- Pt3In3Sn2 in Pmm2, No. 25, +1% biaxial strain in the (100) plane, other dimensions held: DFT (PBE) (remark: doubtful: the k-mesh, or the interpolation on it, may be too coarse) average nearest-neighbor distance ⟨dNN⟩ 2.810 angstrom, shortest bond length from In to its first coordination sphere 2.796 angstrom, d_max from In to its first coordination shell 3.240 angstrom
- Mg3ZnTe4 in P-43m: DFT-LDA ΔEf -0.7 eV/atom
- SnMgO2 in Cm, No. 8: HSE06@PBE theoretical Eg (direct) 3.303 eV
- full-Heusler VFe2Sn: revPBE (remark: not the ground state) N(E) within ~0.2 eV of EF 1.061 states/eV per atom, ⟨vF⟩ 1.502 10⁵ m/s, spin polarisation near the Fermi level 58.26 %, highest spin moment of any atom 0.785 μB
- GeBiGa3Te7 in P3m1, No. 156: rVV10 average volume per atom 30 A^3/atom
- InAlPSb in R3m, No. 160, +1% biaxial strain in the (0001) plane: DFT (r2SCAN) average volume per atom 28 A^3/atom
- SnSi2Ge3 in P3m1, at 3 GPa: DFT (PBEsol) N(E) within ~0.2 eV of EF 0.076 states/eV per atom
- fluorite TiO2 in Fm-3m, No. 225: DFT (PBEsol) mh* (harmonic average over directions) 0.569 m₀, modulus of rigidity (Hill average) 87.77 GPa, VRH Young's modulus 237.5 GPa, single-crystal elastic constant C11 629.9 GPa, single-crystal elastic constant C44 31.43 GPa [experimental value: TiO2 (anatase, I41/amd): hole mass 0.8 m_e; TiO2 (phase not stated): Young's modulus 290 GPa (ceramic); TiO2 (rutile, P42/mnm): shear modulus 112.4 GPa (298 K, isotropic average)]
- ScAlN2 in R-3m, +2.4% biaxial strain in the (10-10) plane: DFT (PBE) (remark: doubtful) average electron effective mass 0.40 m₀
- HfTaSe4 in P-3m1, No. 164, +3.6% shear strain between [11-20] and [0001]: rev-vdW-DF2 theoretical bandgap 0.0 eV
- Se3Cl2 in P21/c, No. 14, -2.4% uniaxial strain along [100]: r²SCAN+D3(BJ) energy relative to the unstrained structure 1.443 meV/atom, uniaxial stress (tension positive) -0.653 GPa
- Ce2CoZrO6 in Fm-3m: DFT (PBE) density 6.945 g/cm3, average nearest-neighbor distance ⟨dNN⟩ 2.116 angstrom, unit-cell edge length a 7.955 angstrom, average distance from the Ce site to its 12 nearest neighbors 2.813 angstrom
- Cu2InGaSe4 in I-4, No. 82, +1.5% biaxial strain in the (001) plane: DFT (PBE) energy relative to the unstrained structure 2.059 meV/atom, average in-plane stress (σxx + σyy)/2 (tensile > 0) 0.957 GPa
- CuSbS2 in C2/m, No. 12: DFT (PBE) ΔEf -0.1 eV/atom [experimental value: CuSbS2 (Pnma): formation enthalpy -127 kJ/mol (at 298 K, by electromotive force measurements)]
- Sr2LaNbO6 in I4/m, No. 87: hybrid DFT (HSE06) theoretical bandgap 4.6 eV
- Ba2ZrTiO6 in P4/mmm, No. 123, +2.4% shear strain between [100] and [001]: DFT (PBE) (remark: doubtful) average electron effective mass 0.67 m₀